First-principles data

[r2SCAN] Sr3SiO5 in P4/ncc, tetragonal: V/N = 14.5 Å3/atom; vs experimental value: volume 14.45 Å³/atom (diffraction)
[r2SCAN+rVV10] vanadium oxide (V2O5) in P21/c, monoclinic: V/N = 12.2 Å3/atom; vs experimental value: V2O5 (Pmmn): volume 12.65 Å³/atom (diffraction)
[r2SCAN+rVV10] Zr0.641Ti0.359S2 in P-3m1, trigonal, random mixed crystal: V/N = 21.6 Å3/atom
[r2SCAN] MnSnSb2O8 in Cmmm: V/N = 11.9 Å3/atom
[r2SCAN] Sc5AsS4 in Immm, orthorhombic: V/N = 18.2 Å3/atom
[r2SCAN] ZnSe0.636S0.364 in F-43m, random alloy: V/N = 21.5 Å3/atom
[r2SCAN+U] Y0.5Lu0.5NiO3 in P21/c, monoclinic, random mixed crystal: V/N = 10.4 Å3/atom
[r2SCAN+U] NiMnF6 in R-3: V/N = 11.5 Å3/atom
[r2SCAN+rVV10] ordered Hg0.125Cd0.875Te in F-43m, cubic: V/N = 34.6 Å3/atom
[r2SCAN] CuW0.875Mo0.125O4 in P-1, random alloy: V/N = 11.1 Å3/atom
[r2SCAN] LiHg2PS4 in Pmn21: V/N = 23.1 Å3/atom
[r2SCAN] MoAl5 intermetallic in R-3c, rhombohedral: V/N = 15.2 Å3/atom; vs experimental value: volume 15.47 Å³/atom (diffraction)